Calculated properties

Calculations on Mg2GaSn (I4/mmm, No. 139) with r²SCAN+D3(BJ) yield an atomic volume of 20.5 Å³/atom.
With PBEsol, we obtain for ordered TiSb0.5P0.5 (P63/mmc, No. 194) an atomic volume of 17.5 Å³/atom.
Calculations on CoPd2Ni (P4/mmm, No. 123) with PBEsol yield an atomic volume of 12.7 Å³/atom.
Calculations on HgTl2PbCl4 (C2/m, No. 12) with LDA yield an atomic volume of 27.3 Å³/atom.
With r²SCAN, we obtain for BeCd2Zn2Te5 (Imm2, No. 44) an atomic volume of 29.8 Å³/atom.
Calculations on Sc4In2C (I4/mmm, No. 139) with r²SCAN yield an atomic volume of 21.5 Å³/atom.
Calculations on ordered AlTe0.25Se0.25S0.5 (R3m, No. 160) with r²SCAN+rVV10+SOC yield an atomic volume of 24.9 Å³/atom.
With PBEsol, we obtain for Sc2CH2 (P-3m1, No. 164) (ε_biax = +0.5% in the (0001) plane) an atomic volume of 10.6 Å³/atom.
With r²SCAN+D4, we obtain for O (oxygen) (Cmcm, No. 63) an atomic volume of 11.6 Å³/atom.
With r²SCAN, we obtain for Ti2ZrVGe2 (P-4m2, No. 115) an atomic volume of 16.8 Å³/atom.
Calculations on Ca2HgF6 (Immm, No. 71) (ε_biax = -1.2% in the (001) plane) with PET-MAD-S 1.6 (machine-learned potential) yield an atomic volume of 13.6 Å³/atom.
With OFR2, we obtain for C15b Laves phase MgCu4Sn an atomic volume of 14.0 Å³/atom.
With r²SCAN+D3(BJ), we obtain for HgGa4P4Se (R3m, No. 160) (ε_biax = -0.75% in the (0001) plane) an atomic volume of 21.1 Å³/atom.
With SevenNet-0 (machine-learned potential), we obtain for defect chalcopyrite manganese thiogallate (ε_biax = -1.5% in the (001) plane) an atomic volume of 22.2 Å³/atom. As measured, unstrained MnGa2S4 (C2/c) has a volume of 20.77 Å³/atom (diffraction).
Calculations on CuAgCdSnSSe3 (P1, No. 1) with OFR2 yield an atomic volume of 24.8 Å³/atom.
With r²SCAN+rVV10, we obtain for Sn4TiS4Se6 (P3m1, No. 156) an atomic volume of 24.3 Å³/atom.
Calculations on ZrPt3Si2 (P6/mmm) with HSE06 yield an atomic volume of 16.0 Å³/atom.
With N12, we obtain for ScSb (scandium antimonide) (P63/mmc, No. 194) (P = 0.5 GPa) an atomic volume of 24.2 Å³/atom. As measured, ScSb (Fm-3m) at ambient pressure has a volume of 24.87 Å³/atom (diffraction).
Calculations on ordered Cd0.25Zn0.75S0.75Te0.25 (P3m1, No. 156) with r²SCAN+D4 yield an atomic volume of 22.7 Å³/atom.
With PBEsol, we obtain for In2PAs (R3m) (+2% biaxial strain in the (0001) plane) an atomic volume of 27.5 Å³/atom.
With PBEsol, we obtain for HfCu2 (I4/mmm) an atomic volume of 14.6 Å³/atom.
With PET-OMat-S (machine-learned potential), we obtain for Ni5PtCo2 (I4/mmm) an atomic volume of 11.5 Å³/atom.
Calculations on NbVB2 (Pmc21, No. 26) with PBEsol yield an atomic volume of 10.1 Å³/atom.
With PBEsol, we obtain for TiAuAl (Immm, No. 71) an atomic volume of 15.9 Å³/atom.
Calculations on CrReNi8 (P4/m, No. 83) with BEEF-vdW yield an atomic volume of 11.3 Å³/atom.
Calculations on Au3PtGa4 (P4/mmm, No. 123) with HSE06 yield an atomic volume of 16.7 Å³/atom.
With r²SCAN, we obtain for TaNiCo4 (F-43m, No. 216) an atomic volume of 11.9 Å³/atom.
Calculations on Mg5In (P-62m) with r²SCAN yield an atomic volume of 22.5 Å³/atom.
Calculations on Mg2Zn3Se3Te2 (Cm) with r²SCAN yield an atomic volume of 26.6 Å³/atom.
Calculations on La3CuO6 (P2/m, No. 10) with MS-PBEl yield an atomic volume of 15.1 Å³/atom.
With Stillinger-Weber (force field), we obtain for ordered ZnS0.5Se0.5 (I-42d, No. 122) (ε_biax = -1% in the (110) plane) an atomic volume of 21.2 Å³/atom.
With r²SCAN, we obtain for Ti2WSi6 (C222, No. 21) an atomic volume of 13.7 Å³/atom.